antifluorite Rb₂Se / DFT-PBEsol / shear modulus (Hill average) 7.02 GPa / Young's modulus (Hill average) 18.30 GPa / elastic constant C11 26.77 GPa / elastic constant C12 9.81 GPa / elastic constant C44 6.20 GPa / Poisson's ratio (Hill average) 0.303
InAl₂P₂As in #119 / DFT-PBEsol (remark: without LO-TO splitting) / highest zone-center phonon frequency 419 cm⁻¹
GaAlSb₂ in #166 / DFT (LDA) / volume 22.8 Å³ per atom
NaYSe₂ in #166 / DFT-PBEsol / calculated smallest direct gap 2.669 eV
zinc-blende GaP in F-43m / DFT-r2SCAN / volume 20.6 Å³ per atom [observed: volume 20.24 Å³/atom (diffraction)]
antifluorite K₂S / PBE+D3(BJ) (remark: doubtful) / hole mass (harmonic mean over directions) 3.146 m_e
B₆P in #166 / PET-OMat-S (machine-learned potential) / volume 8.8 Å³ per atom
SiC in #187, -1% (0001) biaxial strain / GFN1-xTB (tight binding) (remark: doubtful: it relaxed to a cell whose proportions differ from the given one's by over 8%) / volume 15.7 Å³ per atom [observed: unstrained SiC (R3m): volume 10.35 Å³/atom (diffraction)]
cubic SrF₂, at 6 gigapascals / MS2 / volume 15.2 Å³ per atom [observed: SrF2 (Fm-3m) at ambient pressure: volume 15.54 Å³/atom (diffraction)]
Fe₃Ag in #221 / DFT-PBEsol / net magnetic moment 1.88 μB per atom
WGeSi in I4mm / DFT-r2SCAN (remark: without LO-TO splitting) / highest zone-center phonon frequency 374 cm⁻¹
famatinite-type InGa₃P₄ / SCAN / calculated smallest direct gap 1.817 eV
Ti₃W₃Al₂ in #155 / EAM (force field) / elastic constant C44 86.63 GPa / Poisson's ratio (Hill average) 0.344 / longitudinal speed of sound in a polycrystal 5.418 km/s / transverse speed of sound in a polycrystal 2.639 km/s / elastic Debye temperature 340.7 K
ZrN in P63/mmc / DFT-PBEsol / volume 11.8 Å³ per atom [observed: ZrN (Fm-3m): volume 11.99 Å³/atom (diffraction)]
Li2CN2 in I4/mmm / PET-OMat-S (machine-learned potential) / volume 11.9 Å³ per atom [observed: volume 11.78 Å³/atom (diffraction)]
In2GaP2As in I-4m2 / DFT-PBEsol / volume 24.4 Å³ per atom